First-principles data

Calculations on AgBSe2 (space group I-42d) with MS-PBEl yield an atomic volume of 19.2 Å³ per atom. Calculations on rhombohedral F6 Na1 Rh1 (space group R-3) with PBEsol yield an atomic volume of 15.3 Å³ per atom. Calculations on NiPtGe (space group F-43m) with PET-OMat-S (machine-learned potential) yield an atomic volume of 15.4 Å³ per atom. With PBEsol, we obtain for Y<sub>2</sub>ScInN<sub>4</sub> (space group Cmmm, #65) an atomic volume of 13.2 Å³ per atom. With PET-OMat-S (machine-learned potential), we obtain for LiYSe2 (space group I41/amd) an atomic volume of 23.4 Å³ per atom. Calculations on ScIn2Al (space group P4/mmm) with rVV10 yield an atomic volume of 21.5 Å³ per atom. Calculations on Rb<sub>2</sub>NaLiS<sub>2</sub> (space group P-4m2, #115) with PET-OMat-S (machine-learned potential) yield an atomic volume of 26.6 Å³ per atom. With PBEsol, we obtain for BSi2As (space group I-42d) an atomic volume of 16.2 Å³ per atom. With r2SCAN, we obtain for LaCuPdIn (space group R3m) an atomic volume of 21.9 Å³ per atom. Calculations on MgIn2HfO6 (space group R3) (-3% uniaxial strain along [11-20]) with SevenNet-l3i5 (machine-learned potential) yield an atomic volume of 12.4 Å³ per atom. Calculations on Na<sub>2</sub>AgAsSe<sub>4</sub> (space group I-4, #82) with r2SCAN+D3(BJ) yield an atomic volume of 25.6 Å³ per atom. With PBEsol, we obtain for Ag6AsPS8 (space group Pm) (-1.6% uniaxial strain along [100]) an atomic volume of 21.0 Å³ per atom. Calculations on LaNiZnAl (space group R3m) with PBEsol yield an atomic volume of 19.4 Å³ per atom. With vdW-DF-cx, we obtain for K<sub>4</sub>Na<sub>3</sub>LiS<sub>2</sub>Se<sub>2</sub> (space group Fmm2, #42) an atomic volume of 26.6 Å³ per atom. Calculations on AgZr3 (space group P-6m2) with PET-OMat-S (machine-learned potential) yield an atomic volume of 22.0 Å³ per atom. In experiments on AgZr3 (P4/mmm), the volume is 20.78 Å³/atom (diffraction). With LDA, we obtain for Ti2Nb2Ru (space group R-3m) an atomic volume of 15.5 Å³ per atom.